[HSE06@PBE] ZnS in P63mc, +3% biaxial strain in the (0001) plane: theoretical direct gap Eg,dir = 2.925 eV [experiment: ZnS (sphalerite, F-43m): band gap 3.8 eV (p-type)]
[DFT-r2SCAN] cristobalite-type GeO2 in P4_12_12, No. 92: mean atomic volume = 14.6 Å^3/atom [experiment: GeO2 (P42/mnm): volume 9.21 Å³/atom (diffraction)]
[rev-vdW-DF2] PbPdBr6 in R-3m, No. 166: mean atomic volume = 32.4 Å^3/atom
[DFT-r2SCAN] ZnMg4SeTe4 in Cm, No. 8: enthalpy of formation = -1.02 eV per atom
[DFT (LDA)] Al3Co3MoW in Pmm2, No. 25: net magnetization = 0.21 μB per atom
[DFT-r2SCAN] MgHfNbC in P2/m: mean atomic volume = 17.0 Å^3/atom
[DFT-PBEsol] Hg2CdMgSe4 in Fmm2, No. 42: mean atomic volume = 28.1 Å^3/atom
[r²SCAN+D3(BJ)] C4H10N2S4 in P21/c: mean atomic volume = 12.2 Å^3/atom
[DFT-HSE06] InNa3Cl6 in R3, No. 146, under 1 GPa: ΔV/V = -3.950 %
[BEEF-vdW] Co6MnTiSc4 in P-3m1, No. 164 (remark: doubtful: it includes the strain energy of another functional's geometry): enthalpy of formation = -0.31 eV per atom
[SOGGA] Ta2Si in I4/mmm: elastic modulus C13 = 132.5 GPa, elastic modulus C33 = 429.3 GPa, elastic modulus C44 = 88.77 GPa, Poisson's ratio (Voigt–Reuss–Hill average) = 0.294, polycrystalline longitudinal elastic wave velocity vl = 5.103 km/s, polycrystalline transverse sound velocity = 2.755 km/s
[DFT-r2SCAN] Sr3C in Cmme, No. 67: DOS within ~0.2 eV of EF = 1.022 states/eV per atom